At the WC level, hexagonal ZnS shows a calculated band gap of 1.91 eV. In the lab, it shows a band gap of 3.91 eV (2H, 2 K, gap at Gamma).
According to GFN1-xTB (tight binding), hexagonal ordered W₀.₇₅Mo₀.₂₅S₂ in P-6m2, #187 (under uniaxial strain of -0.5% in the [1-100] direction) has an energy relative to the unstrained cell of 0.242 meV/atom and a uniaxial stress, positive in tension of -0.923 GPa.
At the DFT (PBE) level, CuBiF4 in R-3m shows an electron effective mass of 0.92 m_e.
According to DFT (PBEsol), zincblende CdTe (remark: doubtful) has a mean electronic relative permittivity of 9.302 and a long-wavelength refractive index (mean over directions) of 3.050. In the lab, it shows an electronic permittivity of 7.1 (zincblende, 300 K) and a refractive index of 2.6 (approximate).
At the PW91 level, a sheet of TlI shows an electron affinity of 2.66 eV.
According to Stillinger-Weber (force field), Hg3ZnSeTe3 in R3m has an elastic constant C44 of 15.70 GPa, a Poisson's ratio (Hill average) of 0.339, a longitudinal speed of sound in a polycrystal of 3.072 km/s, a transverse speed of sound in a polycrystal of 1.518 km/s and an elastic Debye temperature of 161.7 K.
According to r2SCAN meta-GGA, tetragonal Sr₂ZrRuO₆ in I4/m, #87 (at 3 GPa) has a volume of 12.8 Å³/atom.
At the DFT (PBE) level, CuPt-ordered In₀.₅Ga₀.₅Sb in R3m, #160 (under uniaxial strain of +2% in the [0001] direction) shows a lattice constant a of 4.527 Å, a lattice constant c of 22.76 Å, a density of 5.278 g/cm³, a mean distance to the nearest neighbour of 2.758 Å, a shortest distance from Sb to its first shell of neighbours of 2.722 Å and a longest distance from Sb to its first shell of neighbours of 2.900 Å.
At the PET-OMat-S (machine-learned potential) level, hexagonal Au₂B₃ in P6₃/mmc, #194 shows a formation energy of 0.68 eV/atom.
According to PBE+U, cubic Ba₂MnVO₆ in Fm-3m, #225 has a magnetic moment of 0.40 μB/atom.
According to r2SCAN meta-GGA, orthorhombic CsLuTi₂O₆ in Amm2, #38 (at 1.5 GPa) has a lattice constant a of 7.667 Å, a lattice constant b of 5.660 Å, a lattice constant c of 5.781 Å, a density of 6.614 g/cm³, a mean distance to the nearest neighbour of 2.005 Å and a shortest distance from Cs to its first shell of neighbours of 2.830 Å.
According to DFT (PBEsol), Al2SiO5 in Pnnm has a hole mass (harmonic mean over directions) of 3.008 m_e.
At the SCAN level, hexagonal ZnIn₂SnO₆ in P-6m2, #187 (at 5 GPa) shows a calculated band gap of 0.00 eV.
At the r2SCAN meta-GGA level, orthorhombic TiNbGe₄ in F222, #22 (at 10 GPa) shows a volume of 15.0 Å³/atom.
According to DFT (PBE), rhombohedral ordered KCl₀.₅Br₀.₅ in R-3m, #166 ((0001) in-plane biaxial strain of +1.6%) has a volume of 35.5 Å³/atom.
At the DFT (PBEsol) level, rhombohedral ZnPtF₆ in R-3, #148 shows a lattice constant a of 4.989 Å, a lattice constant c of 13.73 Å, a density of 6.304 g/cm³, a mean distance to the nearest neighbour of 1.952 Å, a shortest distance from Zn to its first shell of neighbours of 2.022 Å and a longest distance from Zn to its first shell of neighbours of 2.022 Å. Measurements on ZnPtF6 (R-3) find a = 4.98, c = 13.82 Å (diffraction) and a density of 6.31 g/cm³ (LiSbF6 type, powder).